Experiment gives CaCN2 (R-3m) a volume of 14.54 Å³/atom (diffraction). With r2SCAN, we obtain for calcium cyanamide (space group R3̄m, rhombohedral) a volume of 14 Å³ per atom.
Experimentally, ThGe (Fm-3m) has a volume of 27.72 Å³/atom (diffraction). With r2SCAN+rVV10, we obtain for ThGe (space group Fm-3m) a volume of 28 Å³ per atom.
Measurements on MnO2 (P42/mnm) find a volume of 9.25 Å³/atom (diffraction). With r2SCAN+U+rVV10, we obtain for manganese dioxide (space group Pbcn, orthorhombic) a volume of 9 Å³ per atom.
Calculations on IrTaNbO₇ (space group Pna2₁, orthorhombic) with r2SCAN+rVV10 yield a volume of 12 Å³ per atom.
With r2SCAN+rVV10, we obtain for YZr₄O₃N₃I₄ (space group Pmm2, orthorhombic) a volume of 22 Å³ per atom.
Calculations on TiO₂(N₂O₄) (space group P1̄, triclinic) with r2SCAN+U+rVV10 yield a volume of 13 Å³ per atom.
With r2SCAN+U, we obtain for CaCuO₂ (space group I4₁/amd, tetragonal) a volume of 11 Å³ per atom.
Calculations on LuFe₂CrO₆ (space group P1, triclinic) with r2SCAN+U yield a volume of 11 Å³ per atom.
Calculations on Tl₃CuTeSe (space group I2₁3, cubic) with HSE06+D3 yield a volume of 33 Å³ per atom.
Calculations on InVMo₂Se₆ (space group P3m1, trigonal) with r2SCAN yield a volume of 22 Å³ per atom.
Calculations on Cu₂Ge₂MoTe₅ (space group P312, trigonal) with r2SCAN+rVV10 yield a volume of 27 Å³ per atom.
Calculations on HfAl₄ (space group P4/nmm, tetragonal) (without spin polarization) with r2SCAN yield a volume of 18 Å³ per atom.
Calculations on Sr₂CaH₆ (space group Pnma, orthorhombic) with r2SCAN yield a volume of 14 Å³ per atom.
With r2SCAN, we obtain for Ni₉N (space group P4/mmm, tetragonal) a volume of 10 Å³ per atom.
With r2SCAN, we obtain for Rh₃Si (space group Pmma, orthorhombic) a volume of 13 Å³ per atom.
With r2SCAN, we obtain for RuSi₃ (space group P1̄, triclinic) a volume of 16 Å³ per atom.
With r2SCAN+rVV10, we obtain for HgBeSe₂ (space group P3₁21, trigonal) a volume of 22 Å³ per atom.
With r2SCAN, we obtain for Na4SrLa3Ta2V6O24 (space group P1) a volume of 11 Å³ per atom.
Calculations on BiNbSe4 (space group P3) with r2SCAN+rVV10 yield a volume of 26 Å³ per atom.
Calculations on Ca₃Ti₃Cu₄ (space group Pmmn, orthorhombic) with r2SCAN yield a volume of 21 Å³ per atom.
Calculations on CsCuPoTe2Se (space group P212121) with r2SCAN+rVV10 yield a volume of 34 Å³ per atom.
With r2SCAN, we obtain for LaGa3N4 (space group P3121) (no spin) a volume of 13 Å³ per atom.
Experiment gives MgCo (Fd-3m) a volume of 15.57 Å³/atom (diffraction). With r2SCAN, we obtain for MgCo (space group P4/mmm, tetragonal) a volume of 16 Å³ per atom.
Calculations on LiFeAsO4 (space group C2221) with r2SCAN+U yield a volume of 13 Å³ per atom.